First-principles data

compound & space group & system & functional & remark & result & experiment \\
\hline
beta-tin & I41/amd & - & r2SCAN & - & average volume per atom 27.6 Å³ per atom & volume = 27.05 Å³/atom (diffraction) \\
spinel LiTi2O4 & Fd-3m & - & r2SCAN & - & ρ_calc 3.75 g/cc; E_hull (compound itself excluded from the hull) -11 meV atom⁻¹; cohesion energy 6.29 eV per atom; Fermi-level density of states 0.28 per eV per atom & - \\
lithium sulphide (Li2S) & P63/mmc & (10-11) surface plane & r2SCAN & perhaps lowered by a distortion & γ_surf 0.26 J/m² & - \\
NbRh & P4/mmm & (112) surface plane & r2SCAN & - & γ_surf 2.49 J/m² & - \\
C3Si2Ti5 MAX phase & - & - & r2SCAN & - & ρ_calc 4.46 g/cc; E_hull (compound itself excluded from the hull) 13 meV atom⁻¹; cohesion energy 6.46 eV per atom; Fermi-level density of states 0.28 per eV per atom & - \\
rock-salt yttrium bismuthide & - & - & the RPA on formation and cohesion (on r2SCAN's orbitals) & - & RPA cohesive energy 4.50 eV per atom; RPA energy of formation ΔE_f -1.10 eV per atom & formation enthalpy = -44 kcal/mol (NaCl type) \\
BaBi2O6 & P-31m & - & r2SCAN+rVV10 & - & magnetic moment 0.00 Bohr magnetons per atom & - \\
O9Si3Y2 & P63/mcm & - & r2SCAN+rVV10 & - & heat of formation -3.39 eV per atom & - \\
zinc-blende GeSi & - & (211) surface plane & r2SCAN & may be polar & γ_surf 1.41 J/m² & - \\
antiperovskite InNNi3 & - & - & r2SCAN & - & heat of formation -0.14 eV per atom & - \\
Ga3K & I-4m2 & start: r²SCAN & G0W0@r2SCAN & - & min. E_g^dir (G0W0, r2SCAN start) 0.74 eV; minimum direct gap minus fundamental gap from G0W0 on top of r2SCAN 0.12 eV & - \\
As2Be2Ca & P-3m1 & - & diffusion Monte Carlo on cohesion (with LDA's fixed nodes) & - & atomisation energy per atom calculated with diffusion QMC 3.58 eV per atom & - \\
NdVGe3 & P63/mmc & - & PBEsol+DMFT at 600 K with a fixed double counting, paramagnetic & 4f levels left out; 4f moments left out & energy gap from paramagnetic DMFT 0.0 eV; ratio of the DMFT effective mass to the band mass 1.42; DMFT-calculated electronic heat capacity coefficient per f.u. 9.0 mJ/(mol K²); instantaneous local moment (DFT+DMFT) 1.993 μB; long-time local moment from DMFT 0.57 μB & - \\
Ca2N8Si5 & Cc & - & derived from diffusion Monte Carlo on cohesion (with LDA's fixed nodes) and from the RPA on formation and cohesion (on r2SCAN's orbitals) & - & RPA underestimation of the cohesive energy 0.24 eV per atom & - \\
CoFe6 & R-3m & (01-18) surface plane & r2SCAN & - & γ_surf 2.73 J/m² & - \\
LiRu2W & Fm-3m & (331) surface plane & r2SCAN & - & E_vac − E_F 3.97 eV & - \\
O4ScY & Cm & (001) surface plane & r2SCAN & may be polar & γ_surf 1.46 J/m² & - \\
BiLiPt & F-43m & - & MS2 & - & ρ_calc 10.98 g/cc; Fermi-level density of states 0.47 per eV per atom & - \\
beta-FeB & Pnma & - & r2SCAN & - & bulk modulus B 237 GPa & bulk modulus = 248 GPa (powder, X-ray diffraction in a diamond anvil cell to 24 GPa) \\
antiperovskite CCo3Sn & - & - & r2SCAN & - & bulk modulus B 220 GPa & - \\
HfSi2 & P6422 & - & r2SCAN & - & ρ_calc 8.11 g/cc; E_hull (compound itself excluded from the hull) 112 meV atom⁻¹; cohesion energy 5.69 eV per atom; Fermi-level density of states 0.33 per eV per atom & HfSi2 (Cmcm): density = 8.04 g/cm³ \\
Mn2Rh & Cmcm & - & r2SCAN & - & ΔE for release of Mn(s) 0.33 eV per Mn atom & - \\
CdGeRb2Te4 & I-42m & - & r2SCAN+rVV10 & - & G 12 GPa; Young's modulus E 29 GPa & - \\
normal spinel cobalt gallate & - & - & r2SCAN+U & - & ρ_calc 5.98 g/cc; E_hull (compound itself excluded from the hull) -50 meV atom⁻¹ & - \\